2H-WS2 [P6_3/mmc, no. 194], sheet, 2 layers by rev-vdW-DF2 -> calculated minimum direct band gap 1.852 eV; vs lab value: bulk WS2 (P63/mmc): smallest direct gap 1.98 eV (300 K, A exciton transition energy, exciton binding not added)
WMoSe4 [Pmma], sheet, 2 layers by optB88-vdW -> calculated minimum direct band gap 1.360 eV; vs lab value: bulk WMoSe4 (alloy, P63/mmc): smallest direct gap 1.56 eV (optical absorption at room temperature)
PbCdSSe [P63mc], (10-10) surface, 3.6 Å film by r²SCAN -> calculated minimum direct band gap 2.017 eV
tetragonal ZrO2 (100) surface, 9.0 Å film by vdW-DF-cx -> calculated minimum direct band gap 3.053 eV; vs lab value: ZrO2 (tetragonal, P42/nmc): smallest direct gap 5.87 eV (film, nanostructure, 5 nm layers in Al2O3 nanolaminate, Al2O3 absorption subtracted, optical transmission and reflection)
alpha-cristobalite-like CO2 (001) surface, 4.2 Å film by B3LYP -> calculated minimum direct band gap 7.660 eV
Hf2TiSnS8 [P2/m] by HSE06 -> calculated minimum direct band gap 1.365 eV
Cd3HgTe4 [Cm], (010) surface, 6.9 Å film by PBEsol -> calculated minimum direct band gap 1.597 eV; vs lab value: Cd0.75Hg0.25Te (alloy, F-43m): optical gap 1.15 eV (film, electrodeposited as x = 0.72, annealed at 300 C with Hg loss, optical absorption)
α-V2O5 by PBE -> calculated minimum direct band gap 2.050 eV; vs lab value: smallest direct gap 2.3 eV (powder, diffuse reflectance)
BiSbSeTe2 [R3m, no. 160], sheet, 1 layer by LDA -> calculated minimum direct band gap 0.938 eV
SnSi3 [P2/m], (100) surface, 11.4 Å film, hydrogen-capped by SCAN -> calculated minimum direct band gap 0.840 eV
rock-salt SrO [Fm-3m] by HSE06@PBE -> calculated minimum direct band gap 5.135 eV; vs lab value: smallest direct gap 5.79 eV (NaCl structure, 2 K, at X)
Cd2ZnS3 [C2] by PBE0@PBE -> calculated minimum direct band gap 3.096 eV